First-principles data

Calculations on hexagonal Ba3Ta6Si4O26 (P-62m) (at 300 kelvin) with DFT-r2SCAN yield a frequency below which heat is carried (50%) of 61 cm-1 and a frequency below which heat is carried (90%) of 296 cm-1.
With r2SCAN+U, we obtain for monoclinic EuGdAuTe3 (P21/m) a Curie Weiss temperature of -19 K.
With DFT-r2SCAN, we obtain for 193Ir Mössbauer spectroscopy of monoclinic BaIrSn (P21/c) a quadrupole splitting (Ir) of 4.80 mm/s, a field gradient Vzz (Ir) of 30.0 ×10²¹ V/m² and a field gradient's asymmetry (Ir) of 0.47.
Calculations on tetragonal MnPd2Pt5 (I4/mmm) with r2SCAN + SOC yield an orbital moments (spins along c, Mn) of 0.026 μB, an orbital moments (spins along c, Pd) of 0.017 μB, an orbital moments (spins along [110], Mn) of 0.032 μB and an orbital moments (spins along [110], Pd) of 0.008 μB.
With r2SCAN+rVV10, we obtain for a Sb(0001) coating on WSi2(101) (molybdenum disilicide structure) a work of adhesion (at most twice the metal's surface energy) of 0.47 J/m².
Calculations on orthorhombic cadmium antimonide (Pbca) with AM05 yield a formation energy of -0.02 eV/atom. Measurements on CdSb (Pbca) find a formation enthalpy of -14 kJ/mol (298 K, thermochemical tables).
Calculations on tetragonal YbPb (P4/mmm) with DFT-r2SCAN yield a phonon energy below which half of the resistivity at 77 K lies of 6.8 meV.
Calculations on tetragonal CaCo2AsP (I4mm) with r2SCAN + SOC yield a magnetic anisotropy constant of -0.30 MJ/m³ and a magnetic anisotropy energy of -0.070 meV per magnetic atom.
Calculations on lead at the bismuth position in orthorhombic Ca2BiO2(AsO4) (Cmc21) (defect formation energy minimized over growth conditions) with r2SCAN with HSE06 band edges yield a formation energy with Fermi level in mid gap of -0.04 eV.
Calculations on rhombohedral Ag12Au6Al (R-3) with DFT-r2SCAN yield a field gradient Vzz (Au) of 11.2 ×10²¹ V/m², a field gradient's asymmetry (Au) of 0.63, a quadrupole coupling size (Au) of 148 MHz and a highest NQR line (Au) of 79.0 MHz.
Calculations on Bi4GeSe7 (P-3m1) with r2SCAN + SOC (remark: The undoped crystal's own electrons and holes change the coefficient by 10 μV/K or more up to 10¹⁸ per cm³ at 300 K, up to 10¹⁹ at 600 K and up to 10²⁰ at 900 K, and the second set's often at heavier doping and lower temperature too. Those values, of which some even have their sign reversed, hang on the gap, and on giving electrons and holes the same relaxation time. r2SCAN usually makes a gap too narrow. HSE06 gives these bands a gap of 0.23 eV) yield a undoped Seebeck coefficient (a, 600 K) of -68 μV/K, a undoped Seebeck coefficient (a, 900 K) of -67 μV/K and a undoped Seebeck coefficient (c, 300 K) of -6 μV/K.
Calculations on tetragonal Cu2AlBSe4 (I-4) with GW (G₀W₀@r2SCAN) yield a calculated least direct gap of 2.71 eV, a calculated band gap with spin-orbit coupling of 2.69 eV and a calculated least direct gap with spin-orbit coupling of 2.69 eV.
Calculations on cubic TiRuRhGa (F-43m) with HSE06 + SOC yield a undoped Seebeck coefficient (300 K) of 7 μV/K, a undoped Seebeck coefficient (600 K) of 11 μV/K and a undoped Seebeck coefficient (900 K) of 19 μV/K.
With r2SCAN with HSE06 band edges, we obtain for a bismuth self-interstitial in trigonal BaBi2O6 (P-31m) (in equilibrium with the host's decomposition products) a formation energy with Fermi level at valence band top (charge +1) of 0.16 eV.
Calculations on tetragonal Ba2IrCuN (P4/mmm) with r2SCAN+rVV10 yield a field gradient Vzz (Ir) of -60.0 ×10²¹ V/m² and a field gradient's asymmetry (Ir) of 0.00.
Calculations on rhombohedral MgPt3(SO4)6 (R3) (at 300 kelvin) with DFT-r2SCAN yield a frequency below which heat is carried in 100 nm grains (90%) of 141 cm-1.
Calculations on a neutral molybdenum vacancy defect in monoclinic Y2MoO6 (C2/c) (in the molybdenum-rich limit) with DFT-r2SCAN yield a unrelaxed formation energy of 17.62 eV.
Calculations on tetragonal Zr4AuGe (P4/mcc) with DFT-r2SCAN yield a quadrupole coupling size (Au) of 126 MHz and a highest NQR line (Au) of 63.0 MHz.
With HSE06 + SOC, we obtain for p-type conduction in rhombohedral Cu2MgSn3S8 (R-3m) a highest power factor over relaxation time (300 K) of 40 ×10¹⁰ W/(m K² s), a highest power factor over relaxation time (600 K) of 61 ×10¹⁰ W/(m K² s) and a highest power factor over relaxation time (900 K) of 71 ×10¹⁰ W/(m K² s).
With r2SCAN + SOC, we obtain for BaV2As2 (I4/mmm) a magnetic anisotropy constant of 0.12 MJ/m³ and a magnetic anisotropy energy of 0.043 meV per magnetic atom.
Calculations on triclinic MgVO3 (P-1) with r2SCAN+U yield a magnetic moment of 0.00 μB/atom.
Calculations on Nb2PtAu (Cmmm) with DFT-r2SCAN yield a field gradient Vzz (Au) of -16.5 ×10²¹ V/m², a field gradient's asymmetry (Au) of 0.29, a quadrupole coupling size (Au) of 219 MHz and a highest NQR line (Au) of 111 MHz.
Calculations on rhombohedral YMn3(BO3)4 (R3) with r2SCAN+U yield a rms displacement along one axis at 298 K (Y) of 0.072 Å, a rms displacement along one axis at 298 K (Mn) of 0.065 Å, a rms displacement along one axis at 298 K (B) of 0.074 Å and a rms displacement along one axis at 298 K (O) of 0.086 Å.
With r2SCAN+rVV10, we obtain for tetragonal Rb4IrSbCl12 (P4/mmm) a spin polarisation of current of -34 %.